CrSb (space group Cmcm) was studied in DFT (PBEsol), where its electronic DOS in a window of about ±0.4 eV centered on the Fermi energy equals 0.601 states/eV per atom, its spin polarization near the Fermi level equals 26.97 %, its maximum local spin moment equals 2.631 μB and its energy relative to the P63/mmc phase equals -0.14 meV atom⁻¹. Experimentally, CrSb (NiAs type, P63/mmc) has an ordered moment of 2.8 μB (for Cr, neutron diffraction).
Within optB88-vdW, Pb3Si5C4Ge4 (space group P3m1) (at 5 GPa) is found to have an electronic DOS in a window of about ±0.4 eV centered on the Fermi energy of 0.166 states/eV per atom.
Within DFT (PBE), SnMn$_{3}$C (space group P$\bar{4}$m2) is found to have an electronic DOS in a window of about ±0.4 eV centered on the Fermi energy of 0.943 states/eV per atom and a maximum local spin moment of 2.061 μB. In experiments on SnMn3C (cubic antiperovskite, Pm-3m), the ordered moment is 2.3 μB (for Mn, 6 K, neutron powder diffraction).
Within DFT (PBE), MnCuO$_{2}$ (space group P4/mmm) is found to have an electronic DOS in a window of about ±0.4 eV centered on the Fermi energy of 0.349 states/eV per atom and a maximum local spin moment of 4.109 μB. When MnCuO2 (triclinic low-temperature crednerite (C-1 setting), P-1) is measured, the ordered moment is 3.03 μB (for Mn, 4 K, neutron powder diffraction).